rock-salt ZrC [Fm-3m] (at 4 GPa) was studied in PET-OMAD-S (machine-learned potential), where its shear modulus (Hill average) equals 144.1 GPa, its Young's modulus (Hill average) equals 357.4 GPa, its elastic constant C11 equals 512.4 GPa, its elastic constant C12 equals 87.82 GPa, its elastic constant C44 equals 110.6 GPa and its Poisson's ratio (Hill average) equals 0.240. Measurements on ZrC (B1, Fm-3m) at ambient pressure find a Young's modulus of 400 GPa. Measurements on ZrC (Fm-3m) at ambient pressure find a C11 of 472 GPa (single crystal, 298 K, carbon-deficient, ZrC0.89 to ZrC0.94), a C12 of 100 GPa (roughly, at room temperature, from phonon dispersion curves), a C44 of 160 GPa (roughly, at room temperature, from phonon dispersion curves) and a Poisson's ratio of 0.196. Measurements on ZrC (cubic, Fm-3m) at ambient pressure find a shear modulus of 170 GPa (polycrystal, 293 K).
ZnSnSb$_{2}$ [I$\bar{4}$2d, #122] was studied in PET-OMAD-S (machine-learned potential), where its shear modulus (Hill average) equals 20.42 GPa, its Young's modulus (Hill average) equals 53.03 GPa, its elastic constant C11 equals 60.01 GPa, its elastic constant C12 equals 34.75 GPa, its elastic constant C13 equals 35.29 GPa and its elastic constant C33 equals 64.27 GPa.